DFT results

Crystal, Symmetry, System, Theory, Remark, Result, lab value
tin antimonide (Sn3Sb4), No. 176, -, GGA-PBE, -, minimum optical phonon frequency ω_min at the Γ point (imaginary modes negative) -43.61 1/cm, -
yttrium oxyorthogermanate (Y2GeO5), No. 15, -, PET-OMat-S (machine-learned potential), -, V/N 15 Å³/atom, "volume = 14.09 Å³/atom (300 K, diffraction)"
GeSiS2Se2, No. 5, +0.5% [001] uniaxial strain, DFT-LDA, -, unit cell dimension a 7.814 Å; b 9.111 Å; c-axis lattice parameter 5.459 Å; crystallographic density Dx 3.835 g/cc; average distance from each atom to its closest neighbor 2.197 Å; shortest Ge–neighbor distance in the first coordination shell 2.240 Å, -
GaAl2BN4, Amm2, -, MACE-MPA-0+D3(BJ) (machine-learned potential), -, ΔHf -0.5 eV/atom, -
calcium nitride hydride (Ca2NH), No. 187, at 6 gigapascals, GGA-PBEsol, doubtful, electron effective mass m* 3.84 m0, -
ordered Sn0.0625Ge0.1875Si0.75, No. 8, (100) in-plane biaxial strain of +1.6%, PET-MAD-S 1.6 (machine-learned potential), -, V/N 22 Å³/atom, -
AlGa2PSb2, No. 156, "+2.25% biaxial strain in (0001), no Poisson relaxation", r2SCAN+rVV10, -, density of states within about 0.2 eV of the Fermi energy 0.038 states/eV per atom, -
cubic barium bismuthate, No. 225, -, MACE-MPA-0 (machine-learned potential), doubtful: this method may have relaxed the cell to another structure than the given one, relative total energy (C2/m phase taken as zero) 20.86 meV/atom, -
CsRb3Se6, Cm, "-4.5% biaxial strain in the (001) plane, other dimensions held", DFT-LDA, -, directionally averaged hole effective mass (harmonic mean) 0.992 m0, -
Ge15Si, P3m1, +2.4% biaxial strain in the (0001) plane, GGA-PBE, -, V/N 25 Å³/atom, -
SmSbTe, No. 129, +2.25% [110]/[001] shear strain, GGA-PBEsol, -, net magnetization 1.8 Bohr magnetons per atom, -
MgZnO2, P-4m2, "+2% biaxial strain in the (001) plane, other dimensions held", SevenNet-l3i5 (machine-learned potential), -, E_strained − E_unstrained 7.629 meV/atom; average in-plane stress (tensile positive) 4.747 GPa, -
perovskite potassium zinc fluoride, No. 221, -, GGA-PBE, -, electron effective mass m* 0.44 m0, -
MgCdSe2, R3m, "+1% biaxial strain in the (10-10) plane, other dimensions held", GGA-PBE, doubtful, "relative permittivity εr (electronic contribution, averaged over directions) 5.957; orientationally averaged refractive index in the long-wavelength limit 2.441", -
Zn6S3SeTe2, No. 156, "+1.6% biaxial strain in (0001), no Poisson relaxation", GGA-PBEsol, -, electron effective mass m* 0.11 m0, -
nickel monoboride (NiB), No. 194, (0001) in-plane biaxial strain of +2%, PET-OMat-S (machine-learned potential), -, minimum optical phonon frequency ω_min at the Γ point (imaginary modes negative) 189.5 1/cm, -
Fe4CoPtNi4 intermetallic, No. 6, (001) in-plane biaxial strain of +1.5%, GGA-PBEsol, -, net magnetization 1.6 Bohr magnetons per atom, -
In8Te2Se3S3, No. 8, -, DFT-LDA, doubtful: the gap is so narrow that the bands may be inverted, electron effective mass m* 0.07 m0, -
Mo2Re2SSe7, No. 156, -, DFT-LDA, -, density of states within about 0.4 eV of the Fermi energy 0.457 states/eV per atom, -
Al2Ti intermetallic, No. 71, at the lattice parameters of Al2Cu, GGA-PBEsol, -, density of states within about 0.2 eV of the Fermi energy 1.233 states/eV per atom; mean Fermi velocity ⟨vF⟩ 2.672 10⁵ m/s, -
copper zinc sulfide (CuZnS2), No. 26, -0.75% [100] uniaxial strain, GGA-PBE, -, unit cell dimension a 3.699 Å; b 6.530 Å; c-axis lattice parameter 6.276 Å; crystallographic density Dx 4.229 g/cc; average distance from each atom to its closest neighbor 2.289 Å; shortest S–neighbor distance in the first coordination shell 2.272 Å, -
TaMn2 intermetallic, No. 194, "+1.6% biaxial strain in (0001), no Poisson relaxation", GGA-PBEsol, -, minimum optical phonon frequency ω_min at the Γ point (imaginary modes negative) 71.21 1/cm, -
GaTa intermetallic, No. 65, "uniaxial [010] strain of +3%, laterally clamped", DFT-LDA, -, density of states within about 0.2 eV of the Fermi energy 0.428 states/eV per atom; mean Fermi velocity ⟨vF⟩ 5.446 10⁵ m/s; E_strained − E_unstrained 11.64 meV/atom; uniaxial stress σ (positive in tension) 7.578 GPa, -
Tl2InGaF6, Fm-3m, -, PBE0@PBE, -, computed energy gap 3.5 eV, -
hafnium zirconium titanium sulfide (Hf2ZrTiS8), No. 10, -, PET-OMat-S+D3(BJ) (machine-learned potential), -, shear modulus (VRH average) 29.49 GPa; VRH Young's modulus 72.74 GPa; Poisson's ratio (Hill) 0.233, -
bütschliite CaK2C2O6, -, -, PBE+D4, -, electron effective mass m* 1.08 m0, -
Zn3InGaO6, R3m, at 10 GPa, GGA-PBE, -, V/N 12 Å³/atom, -
sodium germanide (NaGe3), No. 221, -, PET-OMAD-S (machine-learned potential), without LO-TO splitting, top zone-centre optical mode 235 1/cm, -
ordered In0.5Ga0.5Se, -, "two-dimensional structure, biaxially strained in plane by -0.75%", HSE, -, computed energy gap 2.4 eV, -
Rb2PbO3, Cmcm, -0.8% uniaxial strain along [100], GGA-PBEsol, -, maximum first-shell Pb–neighbour separation r_max 2.191 Å; mean lateral strain ε_lat 0.164 %, -
TiW4, C2/m, -1.5% uniaxial strain along [010], EAM (force field), -, V/N 16 Å³/atom, -
ordered WS0.75Se1.25, No. 156, "uniaxial [0001] strain of +2.25%, laterally clamped", r2SCAN+D3(BJ), -, directionally averaged hole effective mass (harmonic mean) 0.894 m0; E_strained − E_unstrained 1.313 meV/atom; uniaxial stress σ (positive in tension) 0.996 GPa, -